Simulation summary

ordered Ta₀.₅Nb₀.₅As₀.₅P₀.₅ [Imm2] by LDA -> incompressibility 206 GPa
CdTeMoO₆ [P4̄2₁m] by r2SCAN -> me* 1.57 m₀
YAg₄In [F4̄3m], neutral In-on-Ag antisite, 24-atom host supercell by LDA (remark: doubtful) -> near-Fermi-level density of states (DOS, window half-width ≈ 0.4 eV) 0.293 states/eV per atom
ordered Co₂Hf₀.₅Zr₀.₅Si₂ [C2/m], (010) face, 3.7-Å-thick slab by RPBE -> near-Fermi-level density of states (DOS, window half-width ≈ 0.2 eV) 0.919 states/eV per atom
Na₂ZnSe₂ [Ibam], N on the Se site, 12.5% N doping by HSE06@PBE (remark: doubtful) -> calculated widest band gap in the vicinity of the Fermi level 1.612 eV; vs observed: undoped Na2ZnSe2 (Ibam): band gap 2.9 eV (powder, diffuse reflectance)
ordered GaTe₀.₅Se₀.₅ [P6₃mc], neutral Se-on-Te antisite, vs. pure elements, 32 atoms/cell by r2SCAN+D3(BJ) -> E_form -0.61 eV
In₂AlN₃ [Imm2] by PBEsol -> lattice parameter a 3.359 angstrom, length of lattice vector b 10.16 angstrom, unit cell dimension c 4.787 angstrom
trigonal Te [P3121], (0001) surface, 11.9 Å film by PBE -> avg. NN distance rNN 3.110 angstrom, slab thickness between the outermost nuclei 9.413 angstrom, shortest interatomic distance 3.109 angstrom
defect chalcopyrite ZnGa₂Se₄ by r2SCAN -> V/N 24.2 Å^3/atom
Cu3BiSe2O8Cl [Pmmn], neutral Cu vacancy (site 1 of 2), 30-atom cell by HSEsol -> calculated ε(lowest unoccupied) − ε(highest occupied) 1.070 eV, net spin magnetization integrated over the cell 3 Bohr magnetons, maximum site-projected spin moment 0.716 Bohr magnetons
CaGa₂As₂ [R3̄m] by PBE -> V/N 23.7 Å^3/atom
Pb₆S₅Se [C2/m] by PBE -> V/N 27.5 Å^3/atom
AlB2-type ZrB₂ [P6/mmm], C on the B site, substitution level 1/16 by SevenNet-0 (machine-learned potential) -> substitution energy 1.63 eV
ordered CaMo₀.₅W₀.₅O₄ [I4̄] by PET-OMat-S+D3(BJ) (machine-learned potential) -> V/N 13.1 Å^3/atom
MgZnO2 [P3m1], neutral Mg interstitial, 36-atom cell by HSE06@PBE -> calculated widest band gap in the vicinity of the Fermi level 1.790 eV, calculated ε(lowest unoccupied) − ε(highest occupied) 1.790 eV; vs observed: MgZnO2 (alloy, P63mc): band gap 4.5 eV (film)
Cd₂Hg₃ZnSe₃Te₃ [Cm] by r2SCAN -> E_mix (ref. Cd₅ZnSe₃Te₃ and Hg₅ZnSe₃Te₃, both Cm) -1.405 meV atom⁻¹